| Formula | Symmetry | Case | Method | Result | observed |
|---|---|---|---|---|---|
| CoCu₄Al₅(100) slab | C2/m, #12 | 15.0 Å thick film | DFT-HSE06 | work function 4.1 eV | - |
| Hf₅Ta₂C₇ | P1̄, #2 | neutral boron interstitial defect, 28-atom simulation cell | DFT-HSE06 | DOS near EF (about ±0.4 eV) 0.185 states/eV per atom | - |
| Fe₂Hf₃Si₄(010) slab | C2/m, #12 | 3.9 Å thick film | DFT-PBEsol | surface formation energy 2.3 J/m^2 | - |
| RbCuC₂ | P4₂/mmc, #131 | - | DFT-r2SCAN | lattice parameter a 4.892 angstrom; unit cell dimension c 8.334 angstrom | a = 4.918 Å (X-ray powder diffraction) |